Formula  Space group  Case  Functional  Remark  Result  observed
amorphous multicomponent oxide with In, Ga and Zn cations in a mole ratio of 1:2:1  -  O atom (bonded to 2 Ga and 1 Zn at 1.83 to 2.03 Å), defect-free, quenched sample 4  r2SCAN  such values missed their lab check; a learned potential made the glass  quadrupole coupling C_Q of ¹⁷O -5.50 MHz; field-gradient asymmetry η 0.74  -
atomic Si(ads) on the Si/Ta-terminated (101) plane of CuAl₂-type Ta₂Si  -  ideal cut, lowest-energy termination  RPBE + transition-state theory with r²SCAN vibrations  the same calculation in r2SCAN missed its lab check on pure metals' adatoms; this ideal face wouldn't be stable in equilibrium; the path runs obliquely to this direction  log10 of the defect's own diffusion coefficient in cm²/s at 300 °C (along [-1-11]) -19.0  -
F on O's site in amorphous In-Ga-Zn oxide (In:Ga:Zn = 3:1:1)  -  at an O site originally bonded to In at 2.12 Å, In at 2.24 Å, In at 2.34 Å, In at 2.37 Å, Fermi level at the conduction band minimum, against ½F2 and ½O2  HSE06  a learned potential made the glass; not checked against measurements; one site in one model; the ion has left its site, so it's more like an interstitial near a neutral vacancy  formation energy (charge -1) 0.74 eV  -
low-density a-InGaZnO₄ (ρ = 5.53 g/cm³)  -  In atom (with a share of the trapped electrons; neighbours O at 2.11, 2.12 and 2.13 Å; nearest metal In at 2.68 Å; 2.64 Å from the defect) at an O vacancy holding one H (charge -1; as H on metal; the missing O was bonded to 1 In, 1 Ga and 1 Zn; nearest metals Ga at 1.8 Å, Zn at 1.9 Å, In at 2.6 Å, Ga at 2.8 Å and Ga at 3.4 Å)  HSE06 ΔSCF on r²SCAN geometries  not checked against measurements; a learned potential made the glass; metals trap two of the electrons, and in HSE06 such forms are almost never as stable as charge +1; without the cell's charged background, about 0.2 eV higher per unit of positive charge  core-level In 3d binding-energy shift (relative to its element's mean in the defect-free film) 0.07 eV  -
an isolated pair of neutral Sc and Kr atoms  -  lowest electronic state found, relative to the separate atoms  scalar-relativistic CCSD(T)  not checked against measurements  interaction energy (1.5 Å apart) 22.60 eV; interaction energy (1.6 Å apart) 16.02 eV; interaction energy (1.8 Å apart) 7.986 eV; interaction energy (2 Å apart) 3.978 eV; interaction energy (2.2 Å apart) 2.028 eV; interaction energy (2.4 Å apart) 1.076 eV  -
bare Mo(110) surface  -  reaction [S]* + Mo(CO)6 → [S]Mo(CO)5* + CO at a full inhibitor layer of benzenethiol (bound by PhSH → C6H5* + S* + ½ H2; 2.0 per nm²), 1.54 nm² cell  optB88-vdW//r²SCAN+rVV10  not checked against measurements; an unconfirmed saddle  transition-state energy (relative to the separated reactants) 0.08 eV; activation barrier (from the adsorbed state) 0.66 eV  -
fcc elemental rhodium  -  diffusion of the Cu_Rh-Va_Rh complex, path: the lowest for long-range travel  RPBE  a rival form or path lies close; the same calculation in PBEsol missed its lab check  migration volume (positive if pressure raises the barrier) 2.2 Å³; slope of the migration barrier with tensile biaxial strain in the (111) plane (minimum over orientations) -61 meV/%; slope of the migration barrier with tensile biaxial strain in the (111) plane (maximum over orientations) -44 meV/%; slope of the migration barrier with tensile strain under uniaxial stress along [100] (minimum over orientations) -100 meV/%; slope of the migration barrier with tensile strain under uniaxial stress along [100] (maximum over orientations) 30 meV/%  -
dissociation of adsorbed Al(CH₃)₂Cl into adsorbed Al(CH₃)Cl and CH₃ on Cu-precovered, Al-terminated θ-CuAl₂(001) (21.9 Cu/nm²)  -  1.46 nm² cell  rev-vdW-DF2  this method missed its lab check on clean surfaces' barriers; the layer has a lower arrangement that the search missed; the barrier may be too high, as the path starts above the reactants' lowest state; the surface itself rearranges; counts from the reactant's rearranged layer; the top may be too high, as its layer is in a higher form than the reactant's; the layer is metastable  energy of the transition state relative to the gas-phase reactant -0.97 eV; energy of the transition state less that on the clean surface, both relative to the gas 0.01 eV  -
twin boundary in NiSi (MnP-type, twin plane (101))  -  -  LAK + Landauer transport  the same calculation in r2SCAN missed its lab check on pure metals' clean boundaries; a lower structure may exist  specific resistance 1.71 fΩ m²; mean electron reflection probability 51.5 %; Landauer conductance per area 0.3002 ×10¹⁵ S/m²  -
SnP  I4mm  -  PBEsol  -  lattice constant a 3.821 Å; lattice constant c 5.934 Å  a = 3.831, c = 5.963 Å
Al(CH3)2Cp adsorbed on Al/Rh-terminated RhAl(110)  -  -  optB88-vdW//rev-vdW-DF2  the same calculation in rev-vdW-DF2 missed its lab check on binding energies  harmonic free energy of adsorption at 10 Pa (200 °C) -0.58 eV; harmonic free energy of adsorption at 10 Pa (300 °C) -0.24 eV; harmonic free energy of adsorption at 10 Pa (400 °C) 0.08 eV  -
NH₂(ads) on CoSi₂(110), mixed Co–Si termination  -  1.21 nm² cell  rev-vdW-DF2  -  work function (6.6 per nm²) 2.57 eV; mean Bader charge per adsorbate (6.6 per nm²) -0.68 e; work function (8.2 per nm²) 2.17 eV; mean Bader charge per adsorbate (8.2 per nm²) -0.70 e; work function (9.9 per nm²) 2.17 eV; mean Bader charge per adsorbate (9.9 per nm²) -0.71 e  -
cubic aluminum monophosphide  -  interstitial Ta  r²SCAN with HSE06 band edges  a lower state may be missing; spin-orbit coupling matters here, and is left out; less sure for a partly filled d or f shell; a charge may not be stable; an unsure finite-size correction  transition level above valence band (+3/+2) 0.03 eV; transition level below conduction band (+3/+2) 2.25 eV  -
gas-phase dissociative ionization e⁻ + Si(O)MeF → SiMeF + O⁺ + 2 e⁻  -  -  CCSD(T)//ωB97X-D3(BJ)  not checked against measurements  thermochemical threshold energy at 0 K 19.70 eV  -
otherwise H-covered Si(001)-2×1 with rebonded SB steps  -  reaction C2H2(g) → C2H2* (addition to dangling bonds; one C atom bonds to each site) at the two atoms of the upper terrace's last dimer (bare Si and bare Si), 4.73 nm² cell  rev-vdW-DF2//r²SCAN+rVV10  not checked against measurements; one of the step's bonds has already formed  adsorption energy before reaction (negative if bound) -0.51 eV  -
t-phase HfO₂ (P42/nmc) with 3.12% Sr (cation-site basis) and 1.56% compensating O vacancies (O-site basis)  -  clamped to the polar phase's (111) plane at -3% biaxial strain, in its own lowest orientation, one quasi-random Hf31SrO63 cell  PBEsol  the same calculation in r2SCAN+rVV10 missed its lab check; the tetragonal cell is distorted, and is tetragonal only on average  mean static permittivity (at fixed strain) 23.2; static permittivity normal to the film (at fixed strain, with its fourfold axis at about 55° to the film's normal) 19.7; lowest principal static permittivity (at fixed strain) 18.4; middle principal static permittivity (at fixed strain) 21.5; highest principal static permittivity (at fixed strain) 29.8  -